Calculated properties

When Ni2Co2Ru in R-3m (+1.6% biaxial strain in the (0001) plane, other dimensions held) is calculated with PBEsol (remark: without LO-TO splitting), the highest-frequency Γ mode without LO–TO splitting is 281 1/cm. Experimentally, CdCu2GeS4 (Pmn21) has a highest zone-centre phonon of 388 cm⁻¹ (powder, 295 K, micro-Raman). We ran PBEsol on CdCu2GeS4 in I-42m (remark: without LO-TO splitting) and found that its highest-frequency Γ mode without LO–TO splitting is 368 1/cm. When ZnRhHf4 in P4/mmm is calculated with HSE06 (remark: without LO-TO splitting), the highest-frequency Γ mode without LO–TO splitting is 176 1/cm. We ran r2SCAN on AlRu2Si in Fm-3m (+0.5% uniaxial strain along [110]) (remark: without LO-TO splitting) and found that its highest-frequency Γ mode without LO–TO splitting is 357 1/cm. We ran GFN1-xTB (tight binding) on GeBi4Te7 in P-3m1 (+3% shear strain between [1-100] and [0001]) (remark: without LO-TO splitting) and found that its highest-frequency Γ mode without LO–TO splitting is 196 1/cm. When Co7In in Fm-3m is calculated with PBEsol (remark: without LO-TO splitting), the highest-frequency Γ mode without LO–TO splitting is 314 1/cm. We ran r2SCAN on 4H-Cu in P6_3/mmc (remark: without LO-TO splitting) and found that its highest-frequency Γ mode without LO–TO splitting is 254 1/cm. We ran LDA on KSe8 in I4/mmm (remark: without LO-TO splitting) and found that its highest-frequency Γ mode without LO–TO splitting is 339 1/cm. When NbV2CN2 in Imm2 is calculated with PBEsol (remark: without LO-TO splitting), the highest-frequency Γ mode without LO–TO splitting is 740 1/cm. We ran r2SCAN on VCu3S3Se in R3m (+1.5% uniaxial strain along [11-20]) (remark: without LO-TO splitting) and found that its highest-frequency Γ mode without LO–TO splitting is 446 1/cm. When B1 VC (+3.38% shear strain between [110] and [001]) is calculated with rVV10 (remark: without LO-TO splitting), the highest-frequency Γ mode without LO–TO splitting is 516 1/cm. We ran r²SCAN+D3(BJ) on α-O (remark: without LO-TO splitting) and found that its highest-frequency Γ mode without LO–TO splitting is 1638 1/cm. When MnAg2AuS4 in I-42m (+1% biaxial strain in the (001) plane, other dimensions held) is calculated with r2SCAN (remark: without LO-TO splitting), the highest-frequency Γ mode without LO–TO splitting is 345 1/cm. When Hg2CdMgSe4 in Cm is calculated with PBEsol (remark: without LO-TO splitting), the highest-frequency Γ mode without LO–TO splitting is 271 1/cm. When NaN3 in I4/mcm is calculated with PET-MAD-S 1.6 (machine-learned potential) (remark: without LO-TO splitting), the highest-frequency Γ mode without LO–TO splitting is 2123 1/cm. We ran HISS on Sn2Rh in I4/mcm (-1% biaxial strain in the (001) plane) (remark: without LO-TO splitting) and found that its highest-frequency Γ mode without LO–TO splitting is 244 1/cm.